Simulation summary

## CaHfO6Sc2 (R3, #146)
DFT-PBEsol results
remark: doubtful: it includes the strain energy of another functional's geometry
formation energy from the elements: -3.53 eV per atom

## Al4C4Zr (P-3m1, #164)
SevenNet-l3i5 (machine-learned potential) results
formation energy from the elements: -0.32 eV per atom

## C6NbSi3Ta2 (P3m1, #156)
DFT-PBE results
formation energy from the elements: 0.02 eV per atom

## ordered Si0.5Ge0.25Sn0.25 (P3m1, #156)
DFT-PBE results
formation energy from the elements: 0.16 eV per atom

## Pb2GaBiO6 (P4/mmm)
DFT-PBEsol results
formation energy from the elements: -1.18 eV per atom

## ordered Si0.5Ge0.5 (P63/mmc, #194)
PET-OMat-S (machine-learned potential) results
remark: doubtful: it relaxed to a cell whose proportions differ from the given one's by over 8%
formation energy from the elements: 0.39 eV per atom

## Co6MoTa (P4/mmm, #123)
DFT-PBEsol results
formation energy from the elements: -0.17 eV per atom

## AsBiLaMn (I4/mmm, #139)
DFT-PBEsol results
formation energy from the elements: -0.62 eV per atom

## Cd2IP (P3m1, #156)
DFT-PBEsol results
formation energy from the elements: -0.25 eV per atom

## O9Pb3Sn2Zr (P4/mmm, #123)
DFT-PBE results
remark: doubtful: it includes the strain energy of another functional's geometry
formation energy from the elements: -1.62 eV per atom

## ZnGeAs2 (R3m)
rSCAN results
remark: doubtful: it includes the strain energy of another functional's geometry
formation energy from the elements: -0.16 eV per atom
expt.: ZnGeAs2 (I-42d): formation enthalpy = -73.2 kJ/mol

## Al2In5N7 (C2, #5)
PET-OMat-S (machine-learned potential) results
formation energy from the elements: -0.36 eV per atom

## Al3C3Sc (P63/mmc, #194)
PET-MAD-S 1.6 (machine-learned potential) results
formation energy from the elements: -0.53 eV per atom

## ordered Ta0.5Nb0.5P (Imm2, #44), Imm2 order with 33% unlike pairs
SevenNet-0 (machine-learned potential) results
formation energy from the elements: -0.93 eV per atom

## CoSc6Te2 (P-62m, #189)
DFT (LDA) results
formation energy from the elements: -0.76 eV per atom

## As3Ga2In (Imm2, #44)
DFT-r2SCAN results
remark: doubtful: it includes the strain energy of another functional's geometry
formation energy from the elements: -0.42 eV per atom

## LiPdGaF6 (P-31c)
DFT-PBEsol results
formation energy from the elements: -2.12 eV per atom

## rutile NbO2
optB86b-vdW results
remark: doubtful: it includes the strain energy of another functional's geometry
formation energy from the elements: -2.76 eV per atom
expt.: formation enthalpy = -190.9 kcal/mol (tetragonal, TiO2 type, 298 K)

## ordered Ge2.5Si1.5C (Cm, #8)
PET-OMat-S (machine-learned potential) results
formation energy from the elements: 0.34 eV per atom

## ordered Ga0.25Sc0.75N (Pmmm, #47)
PET-OMat-S (machine-learned potential) results
formation energy from the elements: -1.45 eV per atom

## Zr2V3W4Mo (Cmm2)
MACE-MPA-0 (machine-learned potential) results
formation energy from the elements: 0.06 eV per atom

## CGe (Imm2, #44)
PET-OMAD-S (machine-learned potential) results
remark: doubtful: it includes the strain energy of another functional's geometry
formation energy from the elements: 0.87 eV per atom

## Al6CoNi3 (P3m1, #156)
DFT-PBEsol results
formation energy from the elements: -0.57 eV per atom

## KNbO3 (R-3, #148)
SevenNet-l3i5 (machine-learned potential) results
formation energy from the elements: -2.44 eV per atom
expt.: KNbO3 (orthorhombic perovskite, Amm2): formation enthalpy = -2.769 eV/atom (powder, 298 K, oxide melt solution calorimetry with thermochemical cycle)

## Co2Cu2NiRu3 (C222, #21)
DFT-PBEsol results
formation energy from the elements: 0.22 eV per atom

## AlI4Li (P-4m2, #115)
PBE+D3 results
remark: doubtful: it relaxed to a cell whose proportions differ from the given one's by over 8%
formation energy from the elements: -0.88 eV per atom

## AsBiCaMg2 (P3m1, #156)
DFT-PBEsol results
formation energy from the elements: -0.72 eV per atom

## I3In6N (Fm-3m, #225)
DFT-PBEsol results
formation energy from the elements: 0.15 eV per atom

## RbBaInP2 (P-4m2)
DFT (LDA) results
remark: doubtful: it includes the strain energy of another functional's geometry
formation energy from the elements: -0.30 eV per atom

## InN3ScY (Imm2, #44)
DFT-r2SCAN results
remark: doubtful: it includes the strain energy of another functional's geometry
formation energy from the elements: -1.35 eV per atom

## Sc2AlP3 (P-6m2)
PBE+rVV10L results
remark: doubtful: it includes the strain energy of another functional's geometry
formation energy from the elements: -0.98 eV per atom

## BaO6SrTi2 (R3m, #160)
DFT-PBEsol results
formation energy from the elements: -3.24 eV per atom